Simulation summary

According to vdW-DF2, SnClI (space group Pnma) has a hole mass (harmonic mean over directions) of 0.998 m_e, a shear modulus (Hill average) of 6.25 GPa, a Young's modulus (Hill average) of 15.98 GPa and a Poisson's ratio (Hill average) of 0.279.
According to hybrid DFT (HSE06), Al4NiCoRh2 (space group #99) has a volume of 12.5 Å³ per atom.
According to DFT (r2SCAN), BiCoRbCl6 (space group #149) (spins alternating (0001) planes) has a lattice constant a of 6.730 Å, a lattice constant c of 7.215 Å, a density of 3.321 g/cm³ and a mean distance to the nearest neighbour of 2.572 Å.
According to r²SCAN+D3(BJ), thiourea (CH4N2S) (space group #62) (at 4 GPa) (remark: doubtful) has a hole mass (harmonic mean over directions) of 1.039 m_e.
At the HSE06+D3(BJ) level, ordered BiSbSe1.5Te1.5 (space group #160) (R3m order with 20% unlike pairs) shows a calculated band gap of 0.50 eV.
According to SCAN+rVV10, AuS2Cl (space group #20) has a mean electron mass of 0.86 electron masses.
According to hybrid DFT (HSE06), GaInZnSe3Te (space group #1) has a volume of 27.9 Å³ per atom.
At the hybrid DFT (HSE06) level, Mg3Cd2HgTe6 (space group Cm) (+3% uniaxial strain along [100], other dimensions held) shows a mean distance to the nearest neighbour of 2.833 Å, a shortest distance from Te to its first shell of neighbours of 2.816 Å and a longest distance from Te to its first shell of neighbours of 2.884 Å.
At the SevenNet-l3i5 (machine-learned potential) level, CdCa2H6 (space group #139) (remark: doubtful: it relaxed to a cell whose proportions differ from the given one's by over 8%) shows an elastic constant C44 of 24.92 GPa, a Poisson's ratio (Hill average) of 0.285, a longitudinal speed of sound in a polycrystal of 4.625 km/s, a transverse speed of sound in a polycrystal of 2.535 km/s and an elastic Debye temperature of 371.9 K.
At the DFT-PBEsol level, BiCuO2 (space group #11) (-1.5% biaxial strain in the (001) plane) (remark: without LO-TO splitting) shows a top optical phonon of 647 cm⁻¹.
At the PET-OMat-S (machine-learned potential) level, PtMn2Cr (space group #225) shows a shear modulus (Hill average) of 28.74 GPa, a Young's modulus (Hill average) of 80.79 GPa, an elastic constant C11 of 144.7 GPa, an elastic constant C12 of 142.1 GPa, an elastic constant C44 of 89.64 GPa and a Poisson's ratio (Hill average) of 0.406.
According to DFT (LDA), Ir3Fe (space group #221) (-1.6% uniaxial strain along [001]) has a net moment of 0.00 μB per atom.
According to SevenNet-0 (machine-learned potential), Sn2Ti5ZrO (space group #8) (remark: without LO-TO splitting) has a top optical phonon of 368 cm⁻¹.
According to DFT-PBEsol, ZrPdCoSi2 (space group #22) has a volume of 14.3 Å³ per atom.
According to DFT (r2SCAN), FeSr2AsO6 (space group #87) (spins ferromagnetic) has a net moment of 0.50 μB per atom.
At the DFT-PBEsol level, Sn3InNi3 (space group #8) (on the lattice of Ni3PdSn3) shows a density of states within about 0.2 eV of the Fermi level of 0.420 states/eV per atom.
In experiments on unstrained SnCdO3 (ilmenite, R-3), the band gap is 3.07 eV. At the r²SCAN+D3(BJ)-ATM level, ilmenite SnCdO3 (space group #148) (+2.4% uniaxial strain along [1-100], other dimensions held) shows a calculated smallest direct gap of 1.759 eV.
According to DFT-PBEsol, Ag3RhLa4 (space group #25) (-2.25% biaxial strain in the (100) plane) has a volume of 25.9 Å³ per atom.
As measured, MoPO5 (Cc) at ambient pressure has a volume of 12.23 Å³/atom (300 K, diffraction). At the DFT-PBEsol level, MoPO5 (space group #15) (at 8 GPa) shows a volume of 11.0 Å³ per atom.
At the rev-vdW-DF2 level, Ge2SSe (space group Pmn21) shows a volume of 22.2 Å³ per atom.
At the DFT (r2SCAN) level, ordered PbGe0.75Sn0.25 (space group #35) shows a volume of 33.5 Å³ per atom.
According to DFT-PBEsol, NiMn4C2As (space group #187) (+1.6% biaxial strain in the (11-20) plane, other dimensions held) has a net moment of 1.07 μB per atom.
At the DFT-PBEsol level, FeCo10Ni (space group Pmm2) (at 15 GPa) shows a net moment of 1.51 μB per atom.
At the DFT-PBEsol level, B5P2AsSb2 (space group R3m) (R3m order with 25% unlike pairs) shows a volume of 14.5 Å³ per atom.